Computed values

Q: What does DFT-HSE06 give for TiSnS4 (space group P3m1)?
A: The calculated band gap E$_g$ is 1.15 eV.

Experiment gives RuTe2 (Pa-3) a band gap of 0.39 eV (single crystal, optical absorption).
Task: estimate the DFT-HSE06 result for RuTe$_2$ (space group Pa-3, #205).
Answer: calculated band gap E$_g$ 0.70 eV

Task: estimate the PET-OMat-S (machine-learned potential) result for CuSrH3 (space group Pm-3m).
Answer: bulk elastic modulus 66 GPa

Task: estimate the DFT (LDA) result for ScPbPI$_2$ (space group P-6m2, #187).
Answer: conduction-band effective mass 0.88 mₑ